{"compound": "Heusler AlCo2Ti", "system": "+2% uniaxial strain parallel to [001]", "method": "DFT (PBEsol)", "electronic DOS in a window of about ±0.2 eV centered on the Fermi energy [states/eV per atom]": 0.575, "average v_F [10⁵ m/s]": 2.667, "spin polarization near E_F [%]": 44.35, "largest local magnetic moment (spin contribution) [Bohr magnetons]": 0.554, "energy difference ΔE with respect to the unstrained lattice [meV/atom]": 2.652, "uniaxial stress (tension positive) [GPa]": 3.615, "expt.": "unstrained AlCo2Ti (Fm-3m): ordered moment 0.35 μB (for Co)"}